First-principles data

SrLa2Se4 in I-42d by DFT-HSE06 => calculated minimum direct band gap 2.65 eV
InSeCl in Pmmn by HSE06+D3 => calculated minimum direct band gap 1.67 eV, density ρ 5.09 g cm⁻³, E_compound − E_competing phases 50 meV atom⁻¹; vs lab value: InSeCl (CdCl2 type, R-3m): density 4.52 g/cm³ (experimental density, not X-ray)
Cs2MnTe2 in Ibam by DFT-HSE06 => calculated minimum direct band gap 3.35 eV, calculated E_gap with SO coupling 3.03 eV
Y2In2Se5 in P3m1 by r2SCAN+rVV10 => calculated minimum direct band gap 1.14 eV
ZnAl2O4 spinel in Fd-3m by r2SCANh => calculated minimum direct band gap 5.79 eV, density ρ 4.65 g cm⁻³, E_compound − E_competing phases -67 meV atom⁻¹; vs lab value: density 4.61 g/cm³ (theoretical density)
SmOCl in P4/nmm by DFT-HSE06 (remark: 4f levels left out) => calculated minimum direct band gap 6.20 eV
BaZnO2 in P3121 by r2SCANh => calculated minimum direct band gap 3.72 eV, calculated E_gap with SO coupling 3.69 eV, density ρ 5.83 g cm⁻³, E_compound − E_competing phases -12 meV atom⁻¹
CaZn2F6 in C2/m by DFT-HSE06 => calculated minimum direct band gap 7.40 eV
defect chalcopyrite CdGa2S4 in I-4 by DFT-HSE06 => calculated minimum direct band gap 3.30 eV; vs lab value: smallest direct gap 3.25 eV (thiogallate, 300 K, forbidden transition, optical)
byströmite (MgSb2O6) by DFT-HSE06 => calculated minimum direct band gap 3.20 eV; vs lab value: optical gap 4.05 eV (the middle of three measurements from 3.86 to 4.3 eV, at an unstated temperature)
Sr2Ge in Fm-3m by DFT-HSE06 => calculated minimum direct band gap 0.77 eV, density ρ 3.66 g cm⁻³, E_compound − E_competing phases 10 meV atom⁻¹
Ba3SrNb2O9 in P63/m by DFT-HSE06 => calculated minimum direct band gap 5.34 eV, calculated E_gap with SO coupling 5.31 eV, density ρ 5.57 g cm⁻³, E_compound − E_competing phases -24 meV atom⁻¹
Cs2Se5 in P212121 by DFT-HSE06 => calculated minimum direct band gap 1.72 eV
As4S4 in C2/c by DFT-HSE06 => calculated minimum direct band gap 2.53 eV
Na2SO3 in P-3 by DFT-HSE06 => calculated minimum direct band gap 6.72 eV
ZnBe3Te4 in I-42m by DFT-HSE06 => calculated minimum direct band gap 2.75 eV
MgB2O4 in C2/c by DFT-HSE06 => calculated minimum direct band gap 9.12 eV
γ-Fe2WO6 by r2SCAN+U => calculated minimum direct band gap 2.72 eV, calculated E_gap with SO coupling 2.62 eV
Sc2GeSe4 in C2/m by DFT-HSE06 => calculated minimum direct band gap 1.58 eV
rutile MgF2 by DFT-HSE06 => calculated minimum direct band gap 9.47 eV; vs lab value: band gap 12.2 eV
Ag4Mo5O17 in P-1 by DFT-HSE06 => calculated minimum direct band gap 3.32 eV, density ρ 5.05 g cm⁻³, E_compound − E_competing phases 17 meV atom⁻¹
GeSiTe3 in P21/c by DFT-HSE06 => calculated minimum direct band gap 1.46 eV
RaSb2O6 in Cmcm by DFT-HSE06 => calculated minimum direct band gap 3.15 eV, calculated E_gap with SO coupling 3.16 eV
AgCdGaTe3 in Cc by DFT-HSE06 => calculated minimum direct band gap 1.03 eV